We ran MACE-MPA-0 (machine-learned potential) on Sc4ZrAg [P4/mmm] (+2.4% biaxial strain in the (001) plane) and found that its energy difference ΔE with respect to the unstrained lattice is 5.097 meV per atom and its mean in-plane stress σ$_∥$ (positive = tensile) is 1.455 GPa.
We ran DFT-HSE06 on KNaO$_4$Zn$_3$ [Cm] (+2.25% biaxial strain in the (001) plane) and found that its calculated lowest direct band-gap energy E$_{dir}$ is 2.862 eV.
When Al$_7$Pd$_2$Y$_3$ [R$\bar{3}$m] is calculated with DFT (LDA) (remark: doubtful: it includes the strain energy of another functional's geometry), the formation energy is -0.72 eV/atom.
When Co$_2$FeSn [P4/mmm] (+1.6% biaxial strain in the (001) plane) is calculated with optPBE-vdW, the net spin moment is 1.36 Bohr magnetons per atom. Experimentally, Co2FeSn (Fm-3m) has a saturation moment per atom of 1.295 μB (film, 5 K, magnetometry).